Simulation summary

MnFe2Ni3 (space group P4/mmm, #123) (ε_biax = +0.5% in the (001) plane) was studied in MEAM (force field), where its volume equals 11.6 Å^3/atom.

Within LDA, R8 germanium (space group R-3, #148) (at p = 2.5 GPa) is found to have a volume of 19.2 Å^3/atom. When Ge (Fd-3m) at ambient pressure is measured, the volume is 22.64 Å³/atom (298 K, diffraction).

Within PBE, clinopyroxene magnesium metagermanate is found to have a volume of 11.3 Å^3/atom. In experiments on it, the volume is 10.88 Å³/atom (293 K, diffraction).

Within PBE, ScLuAl2O6 (space group I-42m, #121) is found to have a volume of 9.9 Å^3/atom.

Within rSCAN, rock-salt titanium nitride is found to have a volume of 9.5 Å^3/atom. Measurements on it find a volume of 9.49 Å³/atom (diffraction).

C16 Zr2Ni (space group I4/mcm, #140) was studied in PET-OMat-S (machine-learned potential), where its volume equals 18.5 Å^3/atom. Experimentally, it has a volume of 18.47 Å³/atom (diffraction).

Au2InSb (space group P21/m, #11) was studied in MACE-MPA-0 (machine-learned potential), where its volume equals 23.0 Å^3/atom.

Within rev-vdW-DF2, MoNbTe4 (space group P-6m2) is found to have a volume of 25.9 Å^3/atom.

NiW (space group R-3m) was studied in PBEsol, where its volume equals 13.4 Å^3/atom.

Within PET-OMAD-S (machine-learned potential), klockmannite copper(II) selenide (-2% uniaxial strain parallel to [0001]) is found to have a volume of 19.1 Å^3/atom. Experimentally, unstrained CuSe (P63/mmc) has a volume of 19.31 Å³/atom (diffraction).

Within PBE, Zn4SbAs (space group P4mm) is found to have a volume of 19.7 Å^3/atom.

Within r2SCAN, Te6O11Br2 (space group Cmcm) is found to have a volume of 17.2 Å^3/atom. Experiment gives it a volume of 16.93 Å³/atom (diffraction).